Calculated properties

When ordered Ge0.5Si0.5O2 (space group No. 65) (uniaxial [100] strain of +1%) is calculated with PBE, the longest O bond length in the first coordination shell is 1.961 angstrom and the average transverse strain is -0.108 %.

We ran PBE+D3(BJ) on Mg2AsI (space group No. 160) and found that its unit-cell edge length a is 4.405 angstrom, its c-axis lattice parameter is 21.89 angstrom, its mass per unit volume is 3.393 g cm⁻³ and its average nearest-neighbor distance is 2.602 angstrom.

When ordered Ge0.25Si0.75 (space group No. 115) ((001)-plane biaxial strain: -1.5%) is calculated with PBEsol (remark: without LO-TO splitting), the maximum zone-center phonon frequency (no LO-TO splitting) is 495 cm-1. Experiment gives Ge0.25Si0.75 (diamond-type random alloy, Fd-3m) a highest zone-centre phonon of 502 cm⁻¹ (film, 300 K, Raman scattering).

When delta′-NbN (initial structure: NiAs type) is calculated with BLYP, the V/N is 11.6 Å³/atom. When it is measured, the volume is 10.55 Å³/atom (diffraction).

When ordered In0.5Al0.5P0.5Sb0.5 (space group No. 160) is calculated with RPBE+D3, the V/N is 27.6 Å³/atom.

When ScSbSeTe2 (space group No. 160) is calculated with vdW-DF-cx (remark: doubtful), the density of states N(E) averaged over approximately E_F ± 0.2 eV is 0.021 states/eV per atom.

When Al4TeSeS2 (space group Pm) is calculated with PBEsol, the mass per unit volume is 3.041 g cm⁻³, the average nearest-neighbor distance is 2.363 angstrom, the unit-cell edge length a is 5.765 angstrom, the lattice parameter b is 3.789 angstrom, the c-axis lattice parameter is 9.466 angstrom and the conventional-cell β is 91.04 deg.

We ran PBEsol on Heusler SnCo2Ti and found that its net magnetization is 0.50 Bohr magnetons per atom. Experiment gives it a saturation moment per atom of 0.49 μB.

We ran PET-OMAD-S (machine-learned potential) on ordered CsGeCl2.5Br0.5 (space group No. 65) (remark: without LO-TO splitting) and found that its maximum zone-center phonon frequency (no LO-TO splitting) is 226 cm-1.

When Ge2SbGaTe5 (space group No. 156) ((0001)-plane biaxial strain: +3%) is calculated with LDA, the strain energy is 10.03 meV atom⁻¹ and the average in-plane stress (tensile positive) is 1.955 GPa.

When Ti2LuCsO6 (space group No. 38) (under 3 GPa pressure) is calculated with r2SCAN, the electron effective mass is 1.64 m_0.

We ran r2SCAN on Sr2BaP2O8 (space group No. 166) and found that its electron effective mass is 0.43 m_0.

We ran r2SCAN+rVV10 on GaInLu3N5 (space group No. 160) and found that its enthalpy of formation is -1.30 eV per atom.

We ran LDA on ordered Cd0.5Hg0.5Br2 (space group No. 115) and found that its K_0 is 20 GPa.

We ran MACE-MPA-0 (machine-learned potential) on ordered In0.5Ga0.5P0.75As0.25 (space group No. 160) (uniaxial [0001] strain of +1.5%) and found that its V/N is 24.6 Å³/atom.

We ran PET-MAD-S 1.6 (machine-learned potential) on ordered Ga0.8Al0.2As0.8Sb0.2 (space group No. 44) and found that its V/N is 24.0 Å³/atom.